Simulation summary

Formula, Space group, measured, Functional, V/N [A^3/atom]
CdSnPAs, No. 160, -, PBEsol, 26.8
A15 Nb3Pb, -, volume = 18.30 Å³/atom (diffraction), MACE-MPA-0 (machine-learned potential), 19.4
zinc blende SnGe, -, -, PBEsol, 28.5
AlCl3, C2/m, volume = 22.09 Å³/atom (diffraction), PET-OMAD-S+D3(BJ) (machine-learned potential), 21.1
YIn2N3, No. 63, -, PBE, 15.9
SbAs7S12, No. 6, -, PET-MAD-S 1.6+D3(BJ) (machine-learned potential), 22.6
HgMg4Te5, No. 82, -, PBEsol, 33.6
Ti2SnO6, No. 21, -, SevenNet-l3i5 (machine-learned potential), 21.6
Si2GeN4, No. 74, -, PET-MAD-S 1.6 (machine-learned potential), 8.8
Cd2STe, No. 160, -, PET-OMAD-S (machine-learned potential), 29.2
Sn2Ge4Te3Se3, Cm, -, PBEsol, 25.9
TaMo3CN3, No. 156, -, PBE, 10.4